Calculated properties

Measurements on BeO (wurtzite, P63mc) find a band gap of 10.6 eV. DD-r²SCANH gives BeO (Pa-3) a calculated band gap Eg of 9.41 eV. r²SCAN+rVV10 gives Au2SbO3 (P2_1/c) a calculated band gap Eg of 0.00 eV. HSE06 with spin-orbit coupling predicts that Ra2Sb2Te3 (R-3m) has a calculated band gap Eg of 0.53 eV. DFT-HSE06 gives Ba3IrO6 (R-3) a calculated band gap Eg of 1.93 eV. When CuAl (body-centered orthorhombic) is measured, the band gap is 0 eV (metallic, no gap). r²SCAN+rVV10 predicts that CuAl (P-3m1) (spin polarisation off) has a calculated band gap Eg of 0.00 eV. DFT-r2SCAN predicts that Ba3Os2C4 (Cmmm) has a calculated band gap Eg of 0.00 eV. G0W0 with spin-orbit coupling gives SiNBr (Pbca) a calculated band gap Eg of 6.92 eV. GW (G0W0@r²SCAN) predicts that SrGa2Si2O8 (P21/c) (start: r²SCAN) has a calculated band gap Eg of 7.38 eV. DFT-HSE06 predicts that RbBaNbO4 (P4/nmm) has a calculated band gap Eg of 2.89 eV. DFT-HSE06 predicts that MnAl2VS5 (P2/m) has a calculated band gap Eg of 1.80 eV. When CrVO4 (orthorhombic CrVO4-type (phase III), Cmcm) is measured, the band gap is 2.62 eV (powder, 300 K, optical absorption). DFT-HSE06 predicts that CrVO4 (Cc) has a calculated band gap Eg of 2.53 eV. G0W0 with spin-orbit coupling predicts that SiTeSe (C2/m) has a calculated band gap Eg of 2.12 eV. DFT-r2SCAN gives LaAlZrO5 (C2/c) a calculated band gap Eg of 5.09 eV. Experiment gives ScNbO4 (monoclinic wolframite-type, P2/c) a band gap of 4.8 eV (powder, UV-vis diffuse reflectance). r²SCAN+U predicts that ScNbO4 (Pnc2) has a calculated band gap Eg of 3.82 eV. DFT-HSE06 gives ordered Mg0.5Zn0.5Se (R3m) a calculated band gap Eg of 2.68 eV. r²SCAN+U+rVV10 predicts that MnSnO4 (P2/c) has a calculated band gap Eg of 1.81 eV.